DFT results

Within PET-MAD-S 1.6 (machine-learned potential), Na2AgSb in Cmcm is found to have a polycrystalline shear modulus in the Voigt-Reuss-Hill approximation of 15.34 GPa, a polycrystalline Young's modulus (Hill) of 38.02 GPa, a polycrystalline Poisson's ratio ν (Hill average) of 0.239, a longitudinal wave velocity of the polycrystalline aggregate of 3.196 km s⁻¹, a polycrystalline shear wave velocity of 1.872 km s⁻¹ and a Debye temperature derived from elastic moduli of 208.3 K.
Rb2CdHgF6 in No. 225 was studied in PBE, where its polycrystalline shear modulus in the Voigt-Reuss-Hill approximation equals 17.07 GPa, its polycrystalline Young's modulus (Hill) equals 46.19 GPa, its frequency of the highest optical mode at Γ in the computed cell equals 452.9 1/cm, its polycrystalline Poisson's ratio ν (Hill average) equals 0.353, its longitudinal wave velocity of the polycrystalline aggregate equals 3.796 km s⁻¹ and its polycrystalline shear wave velocity equals 1.808 km s⁻¹.
Li8H6O6BrCl in No. 6 was studied in SevenNet-0 (machine-learned potential), where its polycrystalline shear modulus in the Voigt-Reuss-Hill approximation equals 10.70 GPa, its polycrystalline Young's modulus (Hill) equals 26.81 GPa, its frequency of the highest optical mode at Γ in the computed cell equals 3658 1/cm, its formation energy referenced to the P21/m phases of Li4H3O3Br and Li4H3O3Cl equals 1.240 meV per atom, its polycrystalline Poisson's ratio ν (Hill average) equals 0.253 and its longitudinal wave velocity of the polycrystalline aggregate equals 4.335 km s⁻¹.
SrCoO2 in No. 152 was studied in PET-OMat-S (machine-learned potential), where its polycrystalline shear modulus in the Voigt-Reuss-Hill approximation equals 25.42 GPa, its polycrystalline Young's modulus (Hill) equals 69.66 GPa, its elastic modulus C11 equals 129.6 GPa, its elastic modulus C12 equals 83.85 GPa, its elastic modulus C13 equals 66.54 GPa and its elastic modulus C33 equals 116.4 GPa.
Within LDA, zinc-blende SiGe in F-43m is found to have a polycrystalline shear modulus in the Voigt-Reuss-Hill approximation of 62.62 GPa, a polycrystalline Young's modulus (Hill) of 151.2 GPa, a mixing enthalpy (reference states: Si and Ge, both in space group Fd-3m) of 20.60 meV per atom, a polycrystalline Poisson's ratio ν (Hill average) of 0.207, a longitudinal wave velocity of the polycrystalline aggregate of 6.459 km s⁻¹ and a polycrystalline shear wave velocity of 3.926 km s⁻¹.
Within MACE-MPA-0+D3(BJ) (machine-learned potential), Zn2Sn2As3P in No. 5 is found to have a polycrystalline shear modulus in the Voigt-Reuss-Hill approximation of 27.44 GPa, a polycrystalline Young's modulus (Hill) of 73.01 GPa, a frequency of the highest optical mode at Γ in the computed cell of 319.2 1/cm, a formation energy referenced to the I-42d phases of ZnSnAs2 and ZnSnP2 of 0.304 meV per atom, a polycrystalline Poisson's ratio ν (Hill average) of 0.330 and a longitudinal wave velocity of the polycrystalline aggregate of 4.531 km s⁻¹.
Within PET-OMAD-S (machine-learned potential), MoW2O9 in No. 164 is found to have a polycrystalline shear modulus in the Voigt-Reuss-Hill approximation of 120.5 GPa, a polycrystalline Young's modulus (Hill) of 307.1 GPa, a frequency of the highest optical mode at Γ in the computed cell of 1010 1/cm, a polycrystalline Poisson's ratio ν (Hill average) of 0.274, a longitudinal wave velocity of the polycrystalline aggregate of 7.955 km s⁻¹ and a polycrystalline shear wave velocity of 4.436 km s⁻¹.
Within PET-OMAD-S (machine-learned potential), Cd4Te3Se in No. 215 is found to have a polycrystalline shear modulus in the Voigt-Reuss-Hill approximation of 13.16 GPa, a polycrystalline Young's modulus (Hill) of 35.84 GPa, a formation energy referenced to the F-43m phases of CdTe and CdSe of 10.43 meV per atom, a polycrystalline Poisson's ratio ν (Hill average) of 0.361, a longitudinal wave velocity of the polycrystalline aggregate of 3.235 km s⁻¹ and a polycrystalline shear wave velocity of 1.508 km s⁻¹.
SnSi4Ge5 in No. 82 was studied in GFN1-xTB (tight binding), where its polycrystalline shear modulus in the Voigt-Reuss-Hill approximation equals 36.41 GPa, its polycrystalline Young's modulus (Hill) equals 94.26 GPa, its elastic modulus C11 equals 118.4 GPa, its elastic modulus C12 equals 51.61 GPa, its elastic modulus C13 equals 58.74 GPa and its elastic modulus C33 equals 112.7 GPa.
Fe5Co2 in No. 69 was studied in MACE-MPA-0 (machine-learned potential), where its polycrystalline shear modulus in the Voigt-Reuss-Hill approximation equals 94.90 GPa, its polycrystalline Young's modulus (Hill) equals 247.3 GPa and its polycrystalline Poisson's ratio ν (Hill average) equals 0.303.
CsRbGeF6 in No. 216 was studied in SevenNet-0 (machine-learned potential), where its polycrystalline shear modulus in the Voigt-Reuss-Hill approximation equals 5.79 GPa, its polycrystalline Young's modulus (Hill) equals 15.40 GPa, its frequency of the highest optical mode at Γ in the computed cell equals 543.1 1/cm, its formation energy referenced to the Fm-3m phases of Rb2GeF6 and Cs2GeF6 equals 5.165 meV per atom, its polycrystalline Poisson's ratio ν (Hill average) equals 0.329 and its longitudinal wave velocity of the polycrystalline aggregate equals 2.481 km s⁻¹.
In2Ga3AlN6 in Cm was studied in SevenNet-l3i5 (machine-learned potential), where its polycrystalline shear modulus in the Voigt-Reuss-Hill approximation equals 76.95 GPa and its polycrystalline Young's modulus (Hill) equals 198.4 GPa.
As measured, PbSe (Fm-3m) has a shear modulus of 25.3 GPa (300 K, from measured sound speeds, ultrasonic pulse-echo), a Young's modulus of 66.9 GPa (clausthalite), a C11 of 124 GPa (300 K), a C12 of 19 GPa (cubic), a C44 of 15.9 GPa (300 K) and a Poisson's ratio of 0.27 (polycrystal). Within PBEsol, rock-salt PbSe in Fm-3m is found to have a polycrystalline shear modulus in the Voigt-Reuss-Hill approximation of 29.62 GPa, a polycrystalline Young's modulus (Hill) of 75.16 GPa, an elastic modulus C11 of 136.7 GPa, an elastic modulus C12 of 12.90 GPa, an elastic modulus C44 of 17.18 GPa and a polycrystalline Poisson's ratio ν (Hill average) of 0.269.
Experiment gives SiC (F-43m) a shear modulus of 168 GPa (β, ZnS type), a Young's modulus of 466 GPa (β (cubic), bulk value), a C11 of 390 GPa (cubic), a C12 of 142 GPa (cubic), a C44 of 256 GPa (β, single crystal, 298 K) and a Poisson's ratio of 0.19 (β). Within SevenNet-l3i5 (machine-learned potential), 3C-SiC in F-43m is found to have a polycrystalline shear modulus in the Voigt-Reuss-Hill approximation of 124.8 GPa, a polycrystalline Young's modulus (Hill) of 309.1 GPa, an elastic modulus C11 of 296.2 GPa, an elastic modulus C12 of 146.6 GPa, an elastic modulus C44 of 176.0 GPa and a polycrystalline Poisson's ratio ν (Hill average) of 0.238.
Within SevenNet-0+D3(BJ) (machine-learned potential), SbI3Cl2F6 in No. 2 is found to have a polycrystalline shear modulus in the Voigt-Reuss-Hill approximation of 3.27 GPa, a polycrystalline Young's modulus (Hill) of 8.70 GPa, a frequency of the highest optical mode at Γ in the computed cell of 558.4 1/cm and a polycrystalline Poisson's ratio ν (Hill average) of 0.331.
Within PET-MAD-S 1.6 (machine-learned potential), HgZnSe2 in No. 186 is found to have a polycrystalline shear modulus in the Voigt-Reuss-Hill approximation of 19.40 GPa, a polycrystalline Young's modulus (Hill) of 51.76 GPa, an elastic modulus C11 of 74.95 GPa, an elastic modulus C12 of 39.69 GPa, an elastic modulus C13 of 35.99 GPa and an elastic modulus C33 of 98.04 GPa.